Computed values

According to GGA-PBEsol, ScGe$_2$SbSeS$_4$ (Cm, #8) has a cell parameter a of 12.12 Å, a b-axis length of 5.394 Å, a unit-cell parameter c of 8.536 Å, a ρ$_{calc}$ of 4.326 g/cc, an average nearest-neighbor distance ⟨d$_{NN}$⟩ of 2.505 Å and a lattice parameter β (conventional cell) of 134.4 deg.

According to GW (G0W0 from HSE06), Cd$_3$Mg$_3$S$_4$Se$_2$ (P4mm, #99) has a calculated direct band gap of 2.545 eV.

According to MS1, thortveitite-type scandium pyrogermanate has an average volume per atom of 12.7 Å^3/atom.

At the EAM (force field) level, Zr$_3$Mg (I4/mmm, #139) ((001) in-plane biaxial strain of -0.75%) shows a strain energy E$_s$ of 0.660 meV atom⁻¹ and an average in-plane stress (tensile positive) of -0.647 GPa.

At the r²SCAN level, Cd4BeTe5 (Imm2) (remark: without LO-TO splitting) shows a highest phonon wavenumber at q = 0 (without LO–TO splitting) of 429 cm^-1.

Experiment gives Ta (Im-3m) a plasma energy of 7.2 eV (295 K, Drude fit). According to MS-PBEl, body-centered cubic tantalum metal has an electronic density of states near the Fermi level (within about 0.2 eV) of 1.321 states/eV per atom, an average v$_F$ of 6.126 10⁵ m/s, an intraband plasma frequency ω$_p$ (isotropic average) of 9.153 eV and a mean ρ$_0$ × λ over crystal directions of 4.135 10⁻¹⁶ Ω m².

At the r²SCAN level, ordered FrRb$_{0.5}$K$_{1.5}$H$_3$ (Cm, #8) shows an ε(0) of 8.8.

At the HLE17 level, ordered In$_{0.4}$Sc$_{0.2}$Al$_{0.4}$N (R3m, #160) shows a calculated direct band gap of 1.621 eV.

According to GGA-PBEsol, ω-titanium (uniaxial strain ε = -0.75% along [0001]) has an electronic density of states near the Fermi level (within about 0.2 eV) of 0.990 states/eV per atom, an average v$_F$ of 2.285 10⁵ m/s, a strain energy E$_s$ of 0.718 meV atom⁻¹ and an applied uniaxial stress (σ > 0 for tension) of -1.821 GPa.

At the BLYP level, NiPtHf$_2$Ge$_2$ (P$\bar{4}$m2, #115) shows an average volume per atom of 19.1 Å^3/atom.

At the r²SCAN level, PNO (I212121) (+1% biaxial strain in the (010) plane) shows a lowest ω$_{opt}$(Γ) (< 0 if imaginary) of 221.0 cm^-1, a lattice thermal conductivity (κ$_{xx}$ + κ$_{yy}$ + κ$_{zz}$)/3 at 300 K of 55.90 W m-1 K-1 and a Tr(κ$_L$)/3 at 300 K with zero isotopic mass variance of 55.97 W m-1 K-1.

At the r²SCAN level, GeV$_3$C$_3$Sn (Amm2, #38) shows a Debye temperature (elastic) of 361.3 K.

According to GGA-PBEsol, Rb2Ra2S2O (Cm) has a relative permittivity ε$_r$ (electronic contribution, averaged over directions) of 3.719 and a long-wavelength index of refraction (isotropic average) of 1.929.

According to GW (G0W0 from r²SCAN), K2ZnO2 (Ibam) has a calculated direct band gap of 4.116 eV.

According to GGA-PBEsol, ordered HgGe$_{0.5}$Si$_{0.5}$As$_2$ (I$\bar{4}$, #82) (uniaxial strain ε = +2% along [001]) has a strain energy E$_s$ of 1.508 meV atom⁻¹ and an applied uniaxial stress (σ > 0 for tension) of 1.010 GPa.

At the r²SCAN level, SrN$_3$Cl (P2$_1$/m, #11) (remark: without LO-TO splitting) shows a highest phonon wavenumber at q = 0 (without LO–TO splitting) of 2164 cm^-1.

According to DD-RSH-CAM+SOC, Cu$_4$Sc$_4$O$_4$SSe$_3$ (P4mm, #99) has a calculated direct band gap of 2.785 eV.

At the MS2 level, Mg$_2$SrSi$_2$ (I4/mmm, #139) (lattice parameters set to BaMg$_2$Si$_2$ values) shows an electronic density of states near the Fermi level (within about 0.2 eV) of 0.186 states/eV per atom.

According to HSE06+D3, TeAsCl (P6$_3$mc, #186) (uniaxial strain ∥ [1$\bar{1}$00]: +2.4%, transverse dimensions constant) has an average nearest-neighbor distance ⟨d$_{NN}$⟩ of 2.751 Å, a shortest bond length from Te to its first coordination sphere of 2.743 Å and a longest center-to-vertex distance in the Te coordination polyhedron of 2.761 Å.

At the GGA-PBEsol level, Ti5HfCN5 (P3m1) shows an electrical resistivity at 300 K of 19.5 μΩ·cm.

At the GGA-PBEsol level, Fe3Ni4Ga (P4/mmm) shows a lowest ω$_{opt}$(Γ) (< 0 if imaginary) of 140.1 cm^-1.

According to GGA-PBEsol, Cu$_3$CoMg$_2$ (R$\bar{3}$m, #166) has a single-crystal elastic constant C33 of 197.7 GPa, a single-crystal elastic constant C44 of 43.30 GPa, a Γ-point frequency of the computational cell's topmost phonon branch of 327.9 cm^-1, a Poisson's ratio (Voigt–Reuss–Hill average) of 0.306, a polycrystalline longitudinal elastic wave velocity v$_l$ of 5.505 km/s and a S-wave velocity of the polycrystalline material of 2.911 km/s.

At the GGA-PBEsol level, PdCaO$_3$ (P6$_3$22, #182) shows a B$_0$ of 106 GPa.

At the GGA-PBEsol level, YLaO$_4$ (P1, #1) ((010) in-plane biaxial strain of +3%) shows a strain energy E$_s$ of 13.57 meV atom⁻¹ and an average in-plane stress (tensile positive) of 4.972 GPa.